Calculated properties

When beta-lithium phosphate (-2% uniaxial strain along [100]) is calculated with HSE, the computed band-gap energy is 7.89 eV. Measurements on unstrained Li3PO4 (Pnma) find an optical gap of 8.16 eV (single crystal, 293 K, optical absorption edge at K = 100 cm-1). When tetragonal Be₈CoIrAl₂ (P4̄m2) is calculated with HSE (remark: doubtful: the k-points may have missed a band edge, or a crossing of bands), the computed band-gap energy is 0.75 eV. We ran GGA-PBEsol on tetragonal Ba₂Cu₄In₃Ga (P4̄m2) and found that its computed band-gap energy is 0.00 eV. We ran HSE on NaZnPbSb (F-43m) and found that its computed band-gap energy is 0.00 eV. We ran HSE on NaVBr6 (F-43m) and found that its computed band-gap energy is 1.17 eV. When trigonal HfPt₂P₂ (P3̄m1) is calculated with HSE, the computed band-gap energy is 0.00 eV. We ran optB86b-vdW on hexagonal Ta₄AuC₂As (P6̄m2) (+1.6% biaxial strain in the (0001) plane, other dimensions held) and found that its computed band-gap energy is 0.00 eV. When AgH4C2N3Te2 (P21/c) is calculated with vdW-DF3-opt1, the computed band-gap energy is 2.18 eV.